Q: What does PET-OMat-S (machine-learned potential) give for Sn3ZnS4 (Pm-3m)?
A: The aggregate compressional wave velocity VP is 4.287 km/s, the transverse wave speed cT in a polycrystalline solid is 2.294 km/s and the Debye temperature ΘD from the average sound velocity is 267.6 K.

Task: estimate the r2SCAN result for Co2Hf3Si4 (C2/m).
Answer: mean Co-site bond distance (CN = 4) 2.256 Å

Q: What does PBEsol give for Ge2N2O (Cmc21) (+1.5% uniaxial strain along [100], other dimensions held)?
A: The energy relative to the unstrained structure is 1.288 meV atom⁻¹ and the uniaxial stress (tension positive) is 2.430 GPa.

Q: What does SevenNet-0 (machine-learned potential) give for CaSbAsO6 (P312)?
A: The atomic volume is 13.0 Å^3/atom.

Q: What does HSE06 give for CaGaAlSe3Te (P1) (remark: doubtful: it includes the strain energy of another functional's geometry)?
A: The ΔHf is -1.10 eV/atom.

Q: What does r2SCAN give for HfPdSb (P-62m)?
A: The atomic volume is 19.4 Å^3/atom.

Q: What does HISS give for NiFe8Pt3 (P2/m)?
A: The density of states N(E) averaged over approximately EF ± 0.4 eV is 0.215 states/eV per atom, the spin polarization near the Fermi level is -19.30 % and the maximum site-projected spin moment is 3.454 Bohr magnetons.

Q: What does PBEsol+DMFT give for MgCoAl4O8 (F-43m)?
A: The max. long-lived d moment (PM state) is 2.866 Bohr magnetons and the largest instantaneous d-shell moment m_inst is 2.888 Bohr magnetons.

Q: What does PBEsol give for Fe6TlSn (P4/mmm)?
A: The atomic volume is 13.3 Å^3/atom.

Task: estimate the PBEsol result for ScTa2Ga4 (I4/mmm) (lattice parameters set to ScV2Ga4 values).
Answer: B0 217 GPa

Q: What does PBEsol give for PbMn2S6 (P-31m) (remark: not the ground state)?
A: The transverse wave speed cT in a polycrystalline solid is 2.120 km/s and the Debye temperature ΘD from the average sound velocity is 264.2 K.

Task: estimate the HSE06 result for Fe2Rh3Pt2 (C2/m) (lattice parameters set to Ir2Rh3Pt2 values).
Answer: theoretical Eg 0.00 eV

Q: What does MS1 give for rocksalt HgO?
A: The atomic volume is 14.6 Å^3/atom.
When HgO (Imm2) is measured, the volume is 16.13 Å³/atom (diffraction).

Q: What does LDA (VWN) give for AlB2-type PuB2 (P6/mmm) (uniaxial strain ε = +3% along [0001]) (remark: not the ground state)?
A: The density of states N(E) averaged over approximately EF ± 0.2 eV is 1.894 states/eV per atom, the avg. Fermi velocity vF is 1.308 10⁵ m/s, the spin polarization near the Fermi level is 73.73 % and the maximum site-projected spin moment is 3.738 Bohr magnetons.

Q: What does GLLB-SC give for thortveitite-type Zn2V2O7 ((001) biaxial strain, ε = -4.5%) (remark: doubtful)?
A: The electron effective mass is 1.56 m_0.

Q: What does MACE-MPA-0 (machine-learned potential) give for Ag3In2 (C2/m)?
A: The atomic volume is 21.7 Å^3/atom.

Task: estimate the mBEEF result for Ti3Co5 (P4/mmm) (remark: doubtful: it includes the strain energy of another functional's geometry).
Answer: ΔHf -0.44 eV/atom

Q: What does PBEsol give for MgCd3O4 (Cmmm) (Cmmm order)?
A: The atomic volume is 12.1 Å^3/atom.

Task: estimate the PET-OMAD-S (machine-learned potential) result for BaZnIn (C2/m).
Answer: atomic volume 27.8 Å^3/atom

Q: What does r2SCAN give for VNiSi (Pnma)?
A: The atomic volume is 12.0 Å^3/atom.

Task: estimate the HSE06 result for Cd4ZnSe5 (I-4).
Answer: theoretical min. direct gap 1.618 eV and hole conductivity effective mass (directional harmonic mean) 0.266 m_0

Q: What does LDA give for Sc6CrIr5 (Immm)?
A: The magnetic moment per atom is 0.24 μ_B/atom.

Task: estimate the PBEsol result for MgZr3P (Pm-3m).
Answer: B0 101 GPa

Task: estimate the SOGGA result for Ti5Se4 (I4/m).
Answer: theoretical Eg 0.00 eV

Task: estimate the r2SCAN+D3(BJ) result for Al3SiCP2N (P1).
Answer: theoretical Eg 0.15 eV

Task: estimate the PBEsol result for Ga3Al4P6As (R3m) ((0001) biaxial strain, ε = +3.6%).
Answer: energy relative to the unstrained structure 28.75 meV atom⁻¹ and average in-plane normal stress (+ tensile, − compressive) 5.934 GPa

Task: estimate the MACE-MPA-0 (machine-learned potential) result for Ca3InNSb2 (Immm).
Answer: atomic volume 25.1 Å^3/atom

Task: estimate the r2SCAN result for CaCoSb2 (P4/nmm).
Answer: density of states N(E) averaged over approximately EF ± 0.2 eV 0.530 states/eV per atom, spin polarization near the Fermi level 0.08 % and maximum site-projected spin moment 0.981 Bohr magnetons

Task: estimate the LDA result for TlCuSe (P4/nmm).
Answer: softest optical mode frequency at q = 0 (negative if unstable) 28.20 cm⁻¹

Task: estimate the r2SCAN+rVV10 result for LiLa2FeO6 (R-3) (-3% biaxial strain in the (11-20) plane, other dimensions held) (remark: not the ground state; doubtful).
Answer: hole conductivity effective mass (directional harmonic mean) 1.170 m_0

Task: estimate the PET-OMat-S (machine-learned potential) result for Ti2Co2SiGe (Pmc21) (Pmc21 order with 25% unlike pairs).
Answer: atomic volume 13.5 Å^3/atom

Q: What does LDA give for PtSeTe (P3m1) (remark: doubtful: it includes the strain energy of another functional's geometry)?
A: The ΔHf is -0.39 eV/atom.